B4GeO14SiSr4 (P1, #1) was studied in r2SCAN, where its bulk modulus equals 106 GPa.
Within r2SCAN, Br3Cl9Cs4Sn2 (Cmm2, #35) is found to have a bulk modulus of 11 GPa.
chalcopyrite AlCuS2 was studied in r2SCAN, where its bulk modulus equals 88 GPa. In the lab, AlCuS2 (I-42d) shows a bulk modulus of 94 GPa (chalcopyrite).
Within r2SCAN, C10Mo4Sc4TaTi (R3m, #160) is found to have a bulk modulus of 261 GPa.
BaBi2O (P-3m1) was studied in r2SCAN, where its bulk modulus equals 24 GPa.
AsN3Zn2 (Cmc21, #36) was studied in r2SCAN, where its bulk modulus equals 170 GPa.
Ba3O6Te (Cc, #9) was studied in r2SCAN, where its bulk modulus equals 94 GPa.
Within r2SCAN, delafossite AlCuO2 (R-3m, #166) is found to have a bulk modulus of 188 GPa. Measurements on it find a bulk modulus of 200 GPa (high-pressure X-ray diffraction).
Li3Mn3Sn2 (Pn-3m, #224) was studied in r2SCAN, where its bulk modulus equals 52 GPa.
BiInNi2Th2 (R3m, #160) was studied in r2SCAN, where its bulk modulus equals 96 GPa.
FKO10V4 (Cmc21, #36) was studied in r2SCAN, where its bulk modulus equals 43 GPa.
Sr3Ga2Ge4 (P31m) was studied in r2SCAN, where its bulk modulus equals 51 GPa.
Within PBEsol, KNa8O3S9V3 (Cc, #9) is found to have a bulk modulus of 27 GPa.
AgAl2As5Ge2 (C2, #5) was studied in r2SCAN, where its bulk modulus equals 69 GPa.
Within r2SCAN, Co16Lu5Zr3 (P-43m, #215) is found to have a bulk modulus of 133 GPa.
Within r²SCAN+U, CoFeLi2O4 (P2/m, #10) is found to have a bulk modulus of 137 GPa.
Within r2SCAN, anatase-type SnO2 (I41/amd) is found to have a bulk modulus of 166 GPa. Measurements on SnO2 (cassiterite, P42/mnm) find a bulk modulus of 218 GPa (isothermal).
Within r2SCAN, Mg3SbN (Pm-3m) is found to have a bulk modulus of 86 GPa.
Hf3O10Zn4 (Pmn21, #31) was studied in r2SCAN, where its bulk modulus equals 174 GPa.
C1b MnPtSb was studied in r2SCAN, where its bulk modulus equals 118 GPa.
Within PBEsol, AlCaHgNaS4 (Pc, #7) is found to have a bulk modulus of 38 GPa.
NbTe4Ti (P2/c, #13) was studied in r²SCAN+D4, where its bulk modulus equals 28 GPa.
KAg5Si3O9 (P212121) was studied in r2SCAN, where its bulk modulus equals 44 GPa.
RbHgCd2Te3 (P42/mnm) was studied in r2SCAN, where its bulk modulus equals 27 GPa.
Within r2SCAN, Cu8AlGe (P21) is found to have a bulk modulus of 146 GPa.
Within r²SCAN+rVV10, Cs3RbS3Te3 (P1, #1) is found to have a bulk modulus of 16 GPa.
Within r2SCAN, CuNi6O12 (I41/amd, #141) is found to have a bulk modulus of 133 GPa.
KNa3Ta4Si8O28 (P1) was studied in r2SCAN, where its bulk modulus equals 76 GPa.
Within r²SCAN+rVV10, Cs2NiSe16 (P-4b2) is found to have a bulk modulus of 21 GPa.
Within r²SCAN+rVV10, GePbSn2Te4 (Cm, #8) is found to have a bulk modulus of 35 GPa.
Within r2SCAN, Pt2SSeSn2 (P21, #4) is found to have a bulk modulus of 121 GPa.
Rb3CuO3 (P21/c) was studied in r²SCAN+U, where its bulk modulus equals 36 GPa.